| Formula | Space group | lab value | Functional | Bulk modulus [GPa] |
|---|---|---|---|---|
| C6H6O8N4 | P21/c | - | r2SCAN+rVV10 | 15 |
| Rb<sub>2</sub>HgSnSe<sub>4</sub> | I-42m, tetragonal | - | DFT-r2SCAN | 21 |
| Nb3Be2 | P4/mbm | - | DFT-r2SCAN | 170 |
| Li2Cd2O3 | R-3m | - | DFT-r2SCAN | 122 |
| AgScSe<sub>2</sub> | P2<sub>1</sub>2<sub>1</sub>2<sub>1</sub>, orthorhombic | - | DFT-r2SCAN | 64 |
| NaMoO<sub>3</sub>F | P2<sub>1</sub>/m, monoclinic | - | DFT-r2SCAN | 51 |
| alpha-boron oxide | P3<sub>1</sub>21, trigonal | B2O3 (Cmc21): bulk modulus = 169 GPa (powder, synchrotron X-ray diffraction in a diamond anvil cell) | DFT-r2SCAN | 51 |
| Na<sub>2</sub>GaH<sub>5</sub> | I4<sub>1</sub>/amd, tetragonal | - | DFT-r2SCAN | 17 |